Calculated properties

GLLB-SC gives cubic antiperovskite AsNSr₃ a calculated Eg^dir of 2.000 eV. In the lab, unstrained SnO2 (rutile, P42/mnm) shows a band gap of 3.59 eV. HSE06+D3(BJ) gives tetragonal rutile tin dioxide (-3% isotropic strain within the (001) plane) a calculated Eg^dir of 3.075 eV. HSE predicts that LiMgP [F-43m] (on the lattice of LiMgAs) has a calculated Eg^dir of 2.796 eV. In the lab, Ag2S (P21/c) shows a band gap of 1.06 eV. HSE06@PBE predicts that silver sulfide [No. 224] has a calculated Eg^dir of 2.759 eV. GW (G0W0 from PBE) gives BAlN2 [P-4m2] a calculated Eg^dir of 4.518 eV. LAK gives STeZn₂ [No. 115] (-1.5% isotropic strain within the (001) plane) a calculated Eg^dir of 1.558 eV. In the lab, SrTe (Fm-3m) shows a smallest direct gap of 3.6 eV (optical spectroscopy). PBE0@PBE gives rocksalt strontium telluride a calculated Eg^dir of 3.940 eV. HSE predicts that InN₃ScY [No. 156] has a calculated Eg^dir of 3.187 eV. HSE predicts that half-Heusler LuNiSb [F-43m] has a calculated Eg^dir of 1.588 eV. PBE+D3(BJ) predicts that Al₂AsP [No. 115] (+2% isotropic strain within the (001) plane) has a calculated Eg^dir of 1.268 eV. In the lab, unstrained Mg2Si (antifluorite, Fm-3m) shows a smallest direct gap of 2.27 eV (E0 transition at k = 0, tentative assignment, electroreflectance). rSCAN gives cubic magnesium silicide (uniaxial strain ∥ [111]: +1.2%) a calculated Eg^dir of 2.361 eV. When ZrO2 (tetragonal, P42/nmc) is measured, the smallest direct gap is 5.87 eV (film, nanostructure, 5 nm layers in Al2O3 nanolaminate, Al2O3 absorption subtracted, optical transmission and reflection). GW (G0W0 from PBE) predicts that t-zirconia has a calculated Eg^dir of 5.680 eV. In experiments on unstrained ZnS (2H, P63mc), the band gap is 3.91 eV (2 K, gap at Gamma). HSE03 predicts that wurtzite zinc sulfide (+1.6% isotropic strain within the (0001) plane) has a calculated Eg^dir of 3.240 eV. In experiments on AlH3 (R-3c) at ambient pressure, the optical gap is 3.72 eV (powder, UV-vis diffuse reflectance absorption edge). GGA-PBE gives aluminum hydride [No. 167] (pressurized to 5 GPa) a calculated Eg^dir of 3.020 eV. HSE06@PBE gives Al₂GaInN₄ [No. 121] a calculated Eg^dir of 3.119 eV. HSE06@PBE predicts that SrHgO2 [R-3m] has a calculated Eg^dir of 4.391 eV. revPBE gives Al₃NP₂ [No. 44] a calculated Eg^dir of 0.399 eV. Measurements on unstrained SnS2 (CdI2 type, P-3m1) find a smallest direct gap of 2.88 eV (single crystal, forbidden direct transitions, optical absorption). GW (G0W0 from PBEsol) predicts that 2H-SnS2 [P-3m1] (-1% biaxial strain in the (0001) plane) has a calculated Eg^dir of 2.568 eV. HSE03 gives ScF3 [Pm-3m] a calculated Eg^dir of 8.938 eV. optB88-vdW gives lead titanate [No. 99] a calculated Eg^dir of 2.368 eV. PBE+D3 predicts that potassium telluride [No. 225] (+1% isotropic strain within the (001) plane) has a calculated Eg^dir of 2.222 eV. PBEsol+D3(BJ) predicts that perovskite potassium magnesium fluoride (pressurized to 3 GPa) has a calculated Eg^dir of 7.899 eV. WC predicts that ScGaN2 [R-3m] (+0.5% biaxial strain in the (0001) plane) has a calculated Eg^dir of 2.827 eV. HSE06@PBE predicts that CuAu-ordered AlAs₂Ga [No. 115] ([001] axis strained by +1.6%, remaining dimensions unchanged) has a calculated Eg^dir of 1.722 eV. When In0.5Ga0.5N (alloy, wurtzite, P63mc) is measured, the band gap is 1.75 eV (film, 295 K, optical absorption). HSE06@PBE predicts that GaInN₂ [No. 115] has a calculated Eg^dir of 1.295 eV. HSE06@PBE gives GeSi₇ [No. 115] a calculated Eg^dir of 1.228 eV. In experiments on unstrained MgSe (zinc blende, F-43m), the band gap is 4.05 eV (300 K). GGA-PBEsol predicts that rocksalt magnesium selenide [No. 225] (applied [110]–[001] shear of +1.8%) has a calculated Eg^dir of 2.412 eV. As measured, unstrained AlP (zincblende, F-43m) has a smallest direct gap of 3.62 eV (298 K). SCAN gives zincblende aluminum phosphide [No. 216] (-3% isotropic strain within the (001) plane) a calculated Eg^dir of 3.843 eV. DFT-LDA predicts that CdS₃Zn₂ [No. 119] has a calculated Eg^dir of 1.433 eV. WC predicts that lithium niobite (LiNbO₂) (+0.75% isotropic strain within the (0001) plane) has a calculated Eg^dir of 1.621 eV. r²SCAN gives Ag₂BaS₂ [No. 139] a calculated Eg^dir of 1.488 eV. DFT-LDA gives CdZnTe2 [R3m] a calculated Eg^dir of 0.743 eV.